| Formula | Space group | System | measured | Theory | Remark | Result |
|---|---|---|---|---|---|---|
| B2TaNbO8 | I-4m2 | -1% uniaxial strain along [110] | - | DFT (LDA) | doubtful: the result may have an error that comes from the set-up or the analysis | electron effective mass 3.14 m₀ |
| anatase HfO2 | - | - | - | DFT-PBEsol | - | energy difference ΔE with respect to the Pca21 phase 17.76 meV per atom |
| Mn2Fe4CdSn | R-3m, rhombohedral | - | - | DFT-PBE | - | mass density 8.398 g/cm³; nearest-neighbor distance averaged over all atoms 2.610 Å; lattice parameter a 4.280 Å; unit-cell parameter c 21.10 Å; ⟨dNN⟩ (Sn site, 8-fold coordination) 2.636 Å |
| NaCl-type ScS | - | ε_biax = +1% in the (001) plane | unstrained ScS (Fm-3m): volume 17.23 Å³/atom (diffraction) | DFT-PBEsol | - | average volume per atom 17.4 A^3/atom |
| Ge3Si2C | P3m1, trigonal | ε_biax = -1.5% in the (0001) plane | - | AM05 | - | average volume per atom 18.0 A^3/atom |
| InGaY2N4 | P-42m, tetragonal | - | - | DFT-HSE06 | - | computed band gap 1.60 eV |
| BiSeCl | Pnma | at 1.5 GPa | - | DFT-PBE | - | lowest zone-center optical phonon frequency (negative if imaginary) 16.26 1/cm; average electronic part of the relative permittivity 7.169; polarization-averaged long-wavelength refractive index 2.678 |
| CdSnO2 | P4mm, tetragonal | - | - | vdW-DF-cx | - | computed Eg (direct) 1.222 eV |
| Bi2PCl2I | - | freestanding sheet | - | rev-vdW-DF2 | - | IP 5.17 eV |
| Li4SrSe2Br2 | P4/mmm, tetragonal | -0.75% uniaxial deformation along [110] | - | DFT-PBE | - | average volume per atom 26.0 A^3/atom |
| MnCrO4 | - | freestanding sheet, with the lattice vectors of FeCrO4 | - | DFT-PBEsol | - | nearest-neighbor distance averaged over all atoms 1.890 Å; vertical distance between the top and bottom atoms 1.925 Å; ⟨dNN⟩ (Mn site, 6-fold coordination) 1.890 Å |
| CuSrH3 | Pm-3m | - | - | PET-OMat-S (machine-learned potential) | - | lowest zone-center optical phonon frequency (negative if imaginary) 101.4 1/cm |
| WMoSe2Te2 | P3m1, trigonal | - | - | PBE+D3(BJ) | doubtful | static dielectric constant 16.7 |
| ilmenite NaSbO3 | - | ε_biax = -0.5% in the (0001) plane | - | DFT-PBEsol | - | electron effective mass 0.39 m₀ |
| CsPbI3 | Pm-3m | on the lattice of CsPbBr3 | unstrained CsPbI3 (Pnma): bulk modulus 14 GPa (powder, synchrotron XRD in a diamond anvil cell) | DFT-PBEsol | - | bulk modulus 39 GPa |
| GeSb2Te4 | R-3m, rhombohedral | - | - | DFT-PBEsol | doubtful | mean density of states in a window of roughly ±0.2 eV centred on EF 0.327 states/eV per atom |
| Ba3CaP2O | P4/mmm, tetragonal | - | - | MACE-MPA-0 (machine-learned potential) | - | average volume per atom 34.7 A^3/atom |
| NbWO4 | Cmmm, orthorhombic | 6 GPa | - | DFT-PBEsol | - | average volume per atom 11.1 A^3/atom |
| Ba6AgIn | P-6m2, hexagonal | - | - | DFT-PBEsol | doubtful | mean density of states in a window of roughly ±0.2 eV centred on EF 1.440 states/eV per atom |
| V2TaTiC4 | P2/c, monoclinic | ε_biax = +1.5% in the (100) plane | - | DFT-PBE | - | lattice parameter a 5.206 Å; lattice constant b 6.165 Å; unit-cell parameter c 5.332 Å; mass density 7.817 g/cm³; nearest-neighbor distance averaged over all atoms 2.124 Å; shortest V–neighbor distance in the first coordination shell 2.096 Å |
| BiP3Se2Te4 | Imm2 | - | - | DFT-PBEsol | - | mean density of states in a window of roughly ±0.2 eV centred on EF 0.506 states/eV per atom |
| NbW2S6 | - | freestanding sheet, -2% equibiaxial in-plane strain | - | DFT-PBEsol | - | mean density of states in a window of roughly ±0.2 eV centred on EF 0.457 states/eV per atom; strain energy Es 13.40 meV per atom; average in-plane stress (tensile positive) -3.441 N/m |
| GeSi2 | Cm, monoclinic | - | - | DFT-PBEsol | - | bulk modulus 85 GPa |
| LaIrGe3 | I4mm, tetragonal | 6 GPa | LaIrGe3 (I4mm) at ambient pressure: band gap 0 eV (a metal, no gap) | DFT-PBE | - | computed band gap 0.00 eV |